barium gold phosphide (Ba2AuP) (R-3m, rhombohedral); PET-OMAD-S (machine-learned potential); cell volume per atom 34.9 Å³/atom
lithium iridium selenide (LiIrSe2) (R-3m, rhombohedral); r2SCAN; cell volume per atom 18.6 Å³/atom
cesium potassium indium iodide (Cs2KInI4) (P2/m, monoclinic); r2SCAN; cell volume per atom 50.9 Å³/atom
wurtzite CdSe (P6_3mc, hexagonal), -1.5% strain applied along the [11-20] axis; MACE-MPA-0 (machine-learned potential); cell volume per atom 30.1 Å³/atom [experiment: unstrained CdSe (P63mc): volume 28.05 Å³/atom (diffraction)]
lithium lanthanum oxide (LiLaO2) (R-3m, rhombohedral); optPBE-vdW; cell volume per atom 18.2 Å³/atom
lead zirconium oxide (Pb4Zr3O10) (I4/mmm, tetragonal); r2SCAN+rVV10; cell volume per atom 14.8 Å³/atom
intermetallic Sc6CuAuIn4 (I4/mmm, tetragonal); HSE06; cell volume per atom 21.2 Å³/atom
lithium magnesium cadmium arsenide (Li2MgCdAs2) (P-4m2, tetragonal); revTPSS; cell volume per atom 19.9 Å³/atom
gold gallium antimonide (Au3GaSb2) (I4/mmm, tetragonal); PET-OMat-S (machine-learned potential); cell volume per atom 23.1 Å³/atom
intermetallic Mg2HfZr7Zn2 (I4mm, tetragonal), +3% strain applied along the [001] axis; HSE06; cell volume per atom 22.1 Å³/atom
BaLaZr2O5 (P4/mmm); PBEsol; cell volume per atom 15.0 Å³/atom
yttrium selenide (Y2Se3) (C2/c, monoclinic); vdW-DF3-opt1; cell volume per atom 27.9 Å³/atom
intermetallic Pd3Ag (Pmm2, orthorhombic); PBEsol; cell volume per atom 15.1 Å³/atom
Al2GaB2P5 (Cm), +4.5% uniaxial strain along [010]; PET-OMAD-S (machine-learned potential); cell volume per atom 16.8 Å³/atom
Cs3TeH (Pm-3m, cubic); r2SCAN; cell volume per atom 41.3 Å³/atom
zinc tin fluoride (ZnSnF6) (R-3, rhombohedral); vdW-DF; cell volume per atom 13.4 Å³/atom [experiment: volume 13.55 Å³/atom (diffraction)]